{"formula": "cubic Ba4O3", "sg": "#215", "case": "hole carriers", "xc": "HSE06+SOC", "Seebeck coefficient at 900 K (doping 1e+18 per cm³) [μV/K]": -55, "Seebeck coefficient at 900 K (doping 1e+19 per cm³) [μV/K]": 43, "Seebeck coefficient at 900 K (doping 1e+20 per cm³) [μV/K]": 275, "Seebeck coefficient at 900 K (doping 1e+21 per cm³) [μV/K]": 129}
{"formula": "monoclinic TiNb2O7 (titanium niobate)", "sg": "#8", "xc": "DFT-HSE06", "electronic permittivity": 4.84, "refractive index": 2.20, "birefringence": 0.086, "reflectance below the gap": 0.141, "electronic polarisability [Å³ per formula unit]": 17.9, "experimental value": "TiNb2O7 (alloy, C2/m): refractive index 2.37 (at 589 nm, spectroscopic ellipsometry)"}
{"formula": "orthorhombic Sr3P4", "sg": "#43", "case": "600 K", "xc": "r2SCAN+rVV10", "frequency below which heat is carried (50%) [cm-1]": 44, "frequency below which heat is carried (90%) [cm-1]": 94}
{"formula": "Na2GeTeO6", "sg": "P-31c", "case": "at 300 K", "xc": "DFT-r2SCAN", "median free path (heat carriers) [nm]": 34, "median speed (heat carriers) [km/s]": 3.4, "median lifetime (heat carriers) [ps]": 8.8}